DFT results

formula, symmetry, system, method, remark, result, lab value
Zn₄SSe₂Te, P3m1, -, r²SCAN, without LO-TO splitting, highest zone-center phonon 316 cm⁻¹, -
In3Cu5O4, C2, -2% biaxial strain in the (001) plane, r²SCAN, -, longest distance from O to its first shell of neighbours 1.888 Å; strain normal to the (001) plane 2.927 %, -
CoIr3Sn4, R3, -, PBE, doubtful: it includes the strain energy of another functional's geometry, formation energy -0.01 eV per atom, -
NiCuAl₂, P4/mmm, "(001) biaxial strain, ε∥ = +4.5%, ε⊥ = 0", PET-OMAD-S (machine-learned potential), without LO-TO splitting, highest zone-center phonon 324 cm⁻¹, -
Y₃InN₄, R3̄m, biaxially strained by -1.2% in the (0001) plane, PBE, -, "energy relative to the unstrained cell 4.734 meV/atom; mean in-plane stress, positive in tension -4.505 GPa", -
Hf₂Ti₂N₃, R3m, -, PET-OMat-S (machine-learned potential), -, lowest optical phonon at the zone centre (negative if imaginary) 63.40 cm⁻¹, -
Ge₂SeTe, Cm, Cm atomic arrangement with 39% mixed pairs, r²SCAN, -, formation energy -0.09 eV per atom, -
alpha-germanium(II) selenide, -, -, GW (G₀W₀@PBE), -, computed band gap 0.87 eV, band gap = 1.2 eV (optical)
HfSn₃S₈, -, nanosheet, PBE, -, ionization energy 6.83 eV, -
CdZnSeTe, Pmm2, -, PET-OMat-S+D3(BJ) (machine-learned potential), without LO-TO splitting, highest zone-center phonon 186 cm⁻¹, -
MnCoPd₂, Pmmm, -, MACE-MPA-0 (machine-learned potential), -, formation energy -0.07 eV per atom, -
PbPTe₃, -, nanosheet, BLYP, -, formation energy -0.14 eV per atom, -